DFT results

## Co1 Fe2 Mn2 in Cm, +3.6% biaxial strain in the (001) plane
GGA-PBEsol results
remark: doubtful
computed energy gap: 0.00 eV

## moschelite (HgI) in I4/mmm, at 2 GPa
r2SCAN+D3(BJ) results
relative volume change: -8.992 %

## chalcopyrite AgInS2 in I-42d, -3% biaxial strain in the (110) plane, other dimensions held
r2SCAN+rVV10 results
harmonic average of the effective mass of holes over crystal directions: 0.347 m_0

## Mo4Se7S, sheet
PBE0@PBE results
computed smallest valence-to-conduction band gap at the same k-point: 2.717 eV

## Nb2 O8 Ti1 V1 in Cm, +0.75% uniaxial strain along [010]
GGA-PBEsol results
maximum spin magnetic moment on a single atom: 1.620 μB
elastic strain energy: 0.663 meV atom⁻¹
σ$_{uniaxial}$ (tensile > 0): 1.598 GPa

## InTaS2Se2 in Pm, +0.5% biaxial strain in the (100) plane
PBE0 results
computed smallest valence-to-conduction band gap at the same k-point: 1.522 eV

## Fe1 Ni6 Pt1 in Pmm2, -1% biaxial strain in the (010) plane
GGA-PBEsol results
distance from Ni to its farthest first-shell neighbor: 2.628 Å
strain perpendicular to the (010) plane: 1.063 %

## t-Te, +0.8% biaxial strain in the (0001) plane
PBE+D3 results
average volume per atom: 33.7 Å3/atom
observed: unstrained Te (P3221): volume 33.77 Å³/atom (diffraction)

## Al4 As5 Ga1 in R3m
PET-OMat-S (machine-learned potential) results
average volume per atom: 23.6 Å3/atom

## As1 B3 O6 in C2
LAK results
harmonic average of the effective mass of holes over crystal directions: 3.205 m_0

## As1 Ga1 In1 P1 in I2$_{1}$2$_{1}$2$_{1}$
PBE+D3(BJ) results
formation enthalpy: -0.26 eV per atom

## Ca3 Cr1 Re1 Se7 in I4mm
PET-OMat-S (machine-learned potential) results
formation enthalpy: -0.80 eV per atom

## Ag3 Cu3 Pb2 in Pmm2
PBE+SOC results
remark: doubtful: it includes the strain energy of another functional's geometry
formation enthalpy: 0.26 eV per atom

## cubic perovskite SrTaO3 in Pm-3m
SevenNet-0 (machine-learned potential) results
average volume per atom: 13.5 Å3/atom

## As1 B2 Ga1 N2 in P3m1, at 2.5 GPa
GGA-PBE results
average DOS within approximately ±0.2 eV of the Fermi level: 0.040 states/eV per atom

## As4 Ga5 P1 in R3m
GGA-PBE results
average volume per atom: 23.1 Å3/atom

## Cd1 Mg2 O4 Zn1 in P4/mmm
HSE03 results
computed energy gap: 1.61 eV

## Co1 Mn2 Ni1 in P2/m, -1.2% biaxial strain in the (001) plane
GGA-PBEsol results
computed energy gap: 0.00 eV

## Li2 Mn1 N2 in P-3m1, +1.5% uniaxial strain along [1-100]
GGA-PBEsol results
lowest Γ-point phonon frequency excluding acoustic modes (imaginary reported as negative): 299.5 1/cm

## Fe7 Ni1 in C2/m, -2% biaxial strain in the (001) plane
PET-OMat-S (machine-learned potential) results
elastic strain energy: 9.386 meV atom⁻¹
mean in-plane stress (negative in compression): -6.743 GPa

## Mn2 Pd1 Zn1 in P4/mmm
GGA-PBE results
remark: not the ground state
unit-cell parameter a: 3.122 Å
unit-cell parameter c: 6.023 Å
calculated density: 7.970 g/cc
average nearest-neighbor distance ⟨d$_{NN}$⟩: 2.664 Å
shortest Pd–X distance (X in the first shell): 2.688 Å
distance from Pd to its farthest first-shell neighbor: 3.122 Å

## cubic CsPbBr3 in Pm-3m, +3% uniaxial strain along [110]
PET-MAD-S 1.6 (machine-learned potential) results
elastic strain energy: 1.838 meV atom⁻¹
σ$_{uniaxial}$ (tensile > 0): 0.478 GPa

## AlGaNAs in P3m1
GGA-PBE results
average DOS within approximately ±0.2 eV of the Fermi level: 0.131 states/eV per atom

## K4 P2 Pb1 in R-3m
PET-OMat-S (machine-learned potential) results
remark: without LO-TO splitting
highest optical phonon frequency at Γ: 230 1/cm

## tetragonal BiOCl in P4/nmm
r2SCAN+D4 results
average volume per atom: 18.7 Å3/atom
observed: volume 18.59 Å³/atom (diffraction)

## NiAs-type TiSb
GGA-PBEsol results
formation enthalpy: -0.51 eV per atom
observed: formation enthalpy -140.6 kJ/mol (combustion calorimetry)

## As1 Ga4 Sb3 in Cm, at 2 GPa
r²SCAN results
unit-cell parameter a: 13.95 Å
length of lattice vector b: 4.217 Å
unit-cell parameter c: 7.291 Å
calculated density: 5.655 g/cc
average nearest-neighbor distance ⟨d$_{NN}$⟩: 2.531 Å
shortest As–X distance (X in the first shell): 2.441 Å

## Bi3 Sn3 Th2 in R-3m
GGA-PBEsol results
remark: doubtful
average DOS within approximately ±0.2 eV of the Fermi level: 0.673 states/eV per atom

## HfTiV2Si4 in Pm
LDA results
average DOS within approximately ±0.2 eV of the Fermi level: 0.671 states/eV per atom

## Ga3 In1 N4 in P3m1
GGA-PBE results
average volume per atom: 12.8 Å3/atom

## Ti2CN in R-3m, +2.4% uniaxial strain along [1-100]
GFN1-xTB (tight binding) results
elastic strain energy: 5.477 meV atom⁻¹
σ$_{uniaxial}$ (tensile > 0): 7.252 GPa

## Ca2 Fe1 O6 Sb1 in P2$_{1}$/m, +4.5% biaxial strain in the (100) plane
optB88-vdW results
remark: not the ground state; doubtful
average DOS within approximately ±0.4 eV of the Fermi level: 0.168 states/eV per atom
spin polarisation in the vicinity of the Fermi level: -37.16 %